- double perovskite Ca<sub>2</sub>MnReO<sub>6</sub>: HSE06 calculated band gap 1.30 eV
- LaLuO<sub>3</sub> in R3c: PBEsol, harmonic lowest optical phonon at Γ (negative if imaginary) by PBEsol 113 cm⁻¹, highest phonon at Γ without the LO shift by PBEsol 622 cm⁻¹, lowest phonon among the waves that double the cell (negative if imaginary) by PBEsol 61 cm⁻¹, most imaginary phonon (negative, or 0 if there is none) by PBEsol 0 cm⁻¹, top of the phonon spectrum by PBEsol 622 cm⁻¹, mean phonon frequency by PBEsol 274 cm⁻¹
- Na<sub>3</sub>La<sub>2</sub>Sb<sub>3</sub> in R-3m: HSE06 calculated band gap 0.41 eV
- TlLuSe2 in R-3m, compare: mixture: RPBE against the same mixture energy in RPBE above the mixture of its competing phases -43 meV per atom
- CdNi<sub>2</sub>O<sub>5</sub> in P-1: r2SCAN+U density 5.97 g/cm³, energy above competing phases 52 meV/atom
- TaZn<sub>3</sub> in Pm-3m, compare: unasked: RPBE volume in RPBE 15.56 Å³ per atom, formation energy in RPBE -0.046 eV per atom
- YFe<sub>4</sub>Ge<sub>2</sub> in Pnnm, double counting: fixed, kelvin: 600: PBEsol+DMFT at 600 K with a fixed double counting, paramagnetic paramagnet's gap by DMFT 0.0 eV, mass enhancement by DMFT 3.6, electronic heat capacity coefficient γ by DMFT, per formula unit 128.7 mJ/(mol K²), paramagnet's largest lasting local moment along one axis by DMFT 1.7 μB, largest instantaneous local moment along one axis by DMFT 2.30 μB
- Y2ZnSb4 in I-4m2: r2SCAN formation energy -0.76 eV/atom
- BaMg in Pm-3m: PBE calculated band gap 0.00 eV
- K<sub>2</sub>PtTe<sub>2</sub> in Immm: r2SCAN calculated band gap 1.02 eV
- BaSr(O<sub>2</sub>)<sub>3</sub> in Pm-3: PBE magnetic moment 0.25 μB/atom
- AgK2O2Rb in #58: HSE06 formation energy -0.90 eV/atom
- K<sub>2</sub>ZnTiO<sub>4</sub> in I-4: r2SCANh formation energy -2.40 eV/atom
- cubic ZrH<sub>2</sub>: r2SCAN formation energy -0.63 eV/atom [observed: ZrH2 (I4/mmm): formation enthalpy -169 kJ/mol (single crystal, 298 K)]
- BiCoO(AsO<sub>4</sub>) in P-1: r2SCAN+U largest atomic moment 2.60 μB, magnetisation 0.00 T, lead of parallel spins over the best other order -4 meV per magnetic atom
- KTaF6 in R-3, no spin: r2SCAN formation energy -3.50 eV/atom
- Li2MnCr2F10 in P42nm: r2SCAN+U magnetic moment 0.00 μB/atom
- Li<sub>5</sub>Te<sub>2</sub>Cl in P3m1: HSEsol magnetic moment 0.00 μB/atom
- HoPtSb in F-43m: r2SCAN volume 23.4 Å³/atom
- LaMgPt in P-62m: r2SCAN magnetic moment 0.00 μB/atom
- ScI3 in R-3: DD-r2SCANH with spin-orbit coupling calculated band gap 3.40 eV
- Rb<sub>2</sub>NaIrH<sub>6</sub> in Fm-3m: r2SCAN+rVV10 formation energy -0.43 eV/atom
- CuFeF6 in P21/c: r2SCAN magnetic moment 0.38 μB/atom
- BaOs<sub>2</sub>Si<sub>2</sub> in I4/mmm: r2SCAN formation energy -0.46 eV/atom
- Li<sub>2</sub>BaS<sub>2</sub> in I4/mmm, no spin: PBE volume 20.4 Å³/atom
- LuAgF<sub>4</sub> in P3: HSE06 formation energy -3.17 eV/atom
- LiLaMgSb2 in P3m1: r2SCAN formation energy -1.02 eV/atom
- GdPt<sub>3</sub> in Pm-3m: r2SCAN volume 17.5 Å³/atom [observed: volume 17.12 Å³/atom (diffraction)]
- Rb<sub>2</sub>Te<sub>3</sub> in Immm: HSE06 calculated band gap 1.25 eV
- Gd2LuCoS6 in P21/c: r2SCAN formation energy -1.79 eV/atom
- LiFe2As2 in P4mm: r2SCAN formation energy -0.26 eV/atom
- double perovskite Ba<sub>2</sub>TmOsO<sub>6</sub>: r2SCAN formation energy -2.82 eV/atom